Calculations on zinc blende SiGe (1:1 superlattice) with DFT (r2SCAN) yield a calculated density of 3.927 g cm⁻³, an avg. NN distance rNN of 2.400 Å, an a of 5.543 Å, a mean bond length at the Ge site for 4-fold coordination of 2.400 Å and a mean bond length at the Si site for 4-fold coordination of 2.400 Å. With PET-OMat-S (machine-learned potential), we obtain for TiNiGe half-Heusler a νH of 0.272, a longitudinal wave velocity of the polycrystalline aggregate of 6.161 km/s, a vt (polycrystal) of 3.448 km/s and a Debye temperature ΘD from the average sound velocity of 462.0 K. With PET-MAD-S 1.6+D3(BJ) (machine-learned potential), we obtain for In4P2SbAs (P-4m2) (1:1 superlattice) a Voigt–Reuss–Hill shear modulus of 25.49 GPa, a Young's modulus E in the Hill approximation of 66.74 GPa, a c11 of 97.48 GPa, a c12 of 29.53 GPa, a c13 of 47.44 GPa and a c33 of 80.12 GPa. With PBE+D3(BJ), we obtain for ZrSnSe2S2 (Pm) (3:3 superlattice) a calculated density of 5.018 g cm⁻³, an avg. NN distance rNN of 2.612 Å, an a of 6.569 Å, a cell length b of 3.689 Å, a lattice constant c of 17.70 Å and a conventional-cell β of 91.55 degrees. With DFT-PBE, we obtain for stannite Cu2MnSnSe4 (I-42m) a near-Fermi-level density of states (DOS, window half-width ≈ 0.4 eV) of 0.236 states/eV per atom, a spin polarization around the Fermi energy of 11.15 % and a largest on-site spin moment of 4.120 μB. With PET-OMat-S (machine-learned potential), we obtain for BaSrPt2AsP (P3m1) (1:1 superlattice) a compression modulus of 74 GPa. With hybrid DFT (HSE06), we obtain for a 2D form of GeBrI (bilayer, one layer rotated by 180°, I directly above Br) a calculated direct band gap of 3.082 eV. Calculations on Mn2S2TeSe (P2/m) (2 + 2 superlattice) with LDA (VWN) yield a near-Fermi-level density of states (DOS, window half-width ≈ 0.4 eV) of 0.567 states/eV per atom, a spin polarization around the Fermi energy of -24.45 % and a largest on-site spin moment of 2.689 μB. With r²SCAN+rVV10, we obtain for a 2D form of tungsten diselenide (2L, θ = 180°, Se atop Se) an E_vac − E_VBM of 5.32 eV. Calculations on SnSi2CGe2 (Imm2) with DFT-PBEsol yield a ΔHf of 0.35 eV/atom. With DFT-PBE, we obtain for CoNiAsP (P-3m1) (2 + 2 superlattice) a near-Fermi-level density of states (DOS, window half-width ≈ 0.4 eV) of 0.602 states/eV per atom. Calculations on cubic rubidium selenide with DFT-PBEsol yield a volume of 42.0 Å³ per atom. In the lab, it shows a volume of 42.97 Å³/atom (diffraction). Calculations on h-ScN (P63/mmc) with HSEsol yield a calculated Eg of 1.36 eV. Experimentally, ScN (Fm-3m) has a band gap of 0.9 eV. Calculations on a 2D form of SnSSe (2L, θ = 180°, S atop S) with PET-OMAD-S+D3(BJ) (machine-learned potential) yield an interlayer binding energy of the bilayer of 0.504 J m⁻². Calculations on NiPtAg2Cu4 (P4/mmm) (1:1 superlattice) with SevenNet-0 (machine-learned potential) yield a ΔHf of 0.06 eV/atom. Calculations on BaLaAl2Si2 (P6/mmm) (2:2 superlattice) with DFT-PBEsol yield a near-Fermi-level density of states (DOS, window half-width ≈ 0.4 eV) of 0.531 states/eV per atom.